DFT results

Formula	Symmetry	Case	Method	Remark	Result	experiment
trigonal NbWC	#156	-	DFT-PBE	-	density of states within about 0.2 eV of the Fermi level 0.365 states/eV per atom; mean Fermi velocity 6.210 10⁵ m/s	-
Ti2HfCN2	P3m1	-	DFT (LDA)	-	density of states within about 0.2 eV of the Fermi level 0.347 states/eV per atom	-
hexagonal TaP (tantalum monophosphide)	#189	-	DFT-PBEsol	-	density of states within about 0.2 eV of the Fermi level 0.351 states/eV per atom	-
AlPd6Au	P4/mmm	-	DFT-PBEsol	-	density of states within about 0.2 eV of the Fermi level 0.925 states/eV per atom	-
diamond cubic elemental tin	-	-	AM05	-	density of states within about 0.2 eV of the Fermi level 0.052 states/eV per atom; shear modulus (Hill average) 22.84 GPa; Young's modulus (Hill average) 57.66 GPa; elastic constant C11 62.40 GPa; elastic constant C12 29.47 GPa; elastic constant C44 28.43 GPa	C11 69 GPa (gray tin, 300 K), C12 29.3 GPa (gray tin, 300 K), C44 36.2 GPa (inelastic neutron scattering); Sn (tetragonal, I41/amd): shear modulus 18 GPa (298 K); Sn (β, I41/amd): Young's modulus 50 GPa (298 K)
cubic AgHgH₃	#221	lattice parameters set to NaHgH₃ values	DFT-PBE	-	density of states within about 0.2 eV of the Fermi level 0.198 states/eV per atom	-
tetragonal TiMoIr₃Co₃	#115	ε_biax = +1% in the (001) plane	DFT-PBE	-	density of states within about 0.2 eV of the Fermi level 0.730 states/eV per atom; energy relative to the unstrained cell 3.542 meV/atom; mean in-plane stress, positive in tension 4.319 GPa	-
cubic TmAu	#221	lattice parameters set to TmHg values	DFT-r2SCAN	doubtful: the average over energy may be far from the value at the Fermi level itself, and can even change the other way	density of states within about 0.2 eV of the Fermi level 4.125 states/eV per atom; mean Fermi velocity 1.263 10⁵ m/s; spin polarisation near the Fermi level -85.25 %	-
In4NPAs2	R3m	-	DFT-r2SCAN	-	density of states within about 0.2 eV of the Fermi level 0.074 states/eV per atom	-
hexagonal WN (tungsten mononitride)	#187	lattice parameters set to NbN values	DFT-PBEsol	-	density of states within about 0.2 eV of the Fermi level 0.538 states/eV per atom; mean Fermi velocity 6.657 10⁵ m/s	-
WTa3Si2Ge2	Pm	-	vdW-DF-cx	-	density of states within about 0.2 eV of the Fermi level 0.446 states/eV per atom	-
monoclinic Ti₅C₂N₃	#12	(001) biaxial strain, ε∥ = +1.5%, ε⊥ = 0	LAK	-	density of states within about 0.2 eV of the Fermi level 0.343 states/eV per atom	-